First-principles data

PET-OMAD-S (machine-learned potential) run on SnGeSeTe (space group Amm2, orthorhombic) finished: heat of formation = -0.25 eV atom⁻¹
r2SCAN run on Ti2CN (space group Pmmn, orthorhombic), (010) surface plane, 6.4 Å thick film (remark: doubtful: it includes the strain energy of another functional's geometry) finished: surface energy σ = 1.57 J/m²
rVV10 run on Mo4Se3Te5 (space group Cm), neutral Mo vacancy (site 4 of 4), 24-atom cell finished: average outward displacement of the defect's nearest neighbors = 0.059 Å, maximum host-atom displacement Δr_max = 0.460 Å
LDA run on InGaO3 (space group P63/mmc, hexagonal), neutral In vacancy, 30 atoms per supercell finished: net spin magnetisation per cell = 3 μB, largest single-site spin moment (m_max) = 0.362 μB
PBEsol run on CoNiSi4 (space group R-3m, rhombohedral), Pt-for-Ni substitution, 1 out of 4 finished: substitution energy E_sub = 0.20 eV
optB88-vdW run on TiPdGe (space group P-62m, hexagonal), (10-10) surface plane, 7.6 Å thick film finished: work function = 4.38 eV
r2SCAN run on Sc5GaN6 (space group P-3m1, trigonal), neutral N vacancy (site 3 of 3), 48 atoms per supercell finished: average outward displacement of the defect's nearest neighbors = 0.058 Å, maximum host-atom displacement Δr_max = 0.062 Å
PBEsol0 run on Mg4CdCuO6 (space group P2/m, monoclinic), neutral O vacancy (site 4 of 4), 24 atoms per supercell (remark: doubtful) finished: calculated largest eigenvalue gap in the neighborhood of the Fermi level = 0.530 eV, calculated energy gap between occupied and unoccupied states = 0.000 eV, net spin magnetisation per cell = 0.250 μB, largest single-site spin moment (m_max) = 0.114 μB
PBE+D3 run on ordered In0.5Ga0.5N (space group Cm, monoclinic), neutral N self-interstitial, pure-element reservoirs, 36-atom supercell (remark: doubtful: it includes the strain energy of another functional's geometry) finished: defect formation enthalpy ΔHf = 3.58 eV
SevenNet-0 (machine-learned potential) run on BaSnS2 (space group P21/c) finished: mean atomic volume = 31.5 A^3/atom; vs measured: volume = 28.57 Å³/atom (diffraction)
LDA run on GeSi2N4 (space group R3m, rhombohedral), In-for-Si substitution (6-fold site), 1 out of 8 (remark: doubtful) finished: net spin magnetisation per cell = 0.126 μB, largest single-site spin moment (m_max) = 0.014 μB
PBEsol run on Sr2ZrTiO6 (space group I4/m, tetragonal), (100) surface plane, 8.4 Å thick film finished: ionization potential (IP) = 6.09 eV
MACE-MPA-0 (machine-learned potential) run on epsilon-Cu3Sn (space group Pmmn) finished: mean atomic volume = 14.4 A^3/atom; vs measured: volume = 14.05 Å³/atom (diffraction)
r²SCAN+SOC run on W2Mo5 (space group C2/m, monoclinic), (001) surface plane, 5.2 Å thick film finished: N(E) within ~0.2 eV of EF = 1.161 states/eV per atom
rev-vdW-DF2 run on α-GeSe, free-standing 2D crystal, 1-layer slab finished: E_vac − E_CBM = 3.54 eV; vs measured: GeSe (Pnma): electron affinity = 4.27 eV (ionisation energy less the band gap)
PBEsol run on LaCu2Ge2 (space group I4/mmm, tetragonal), (100) surface plane, 8.4 Å thick film finished: mean nearest-neighbour distance = 2.546 Å, slab thickness d between the centres of the outermost atoms = 6.581 Å, minimum nearest-neighbour distance = 2.377 Å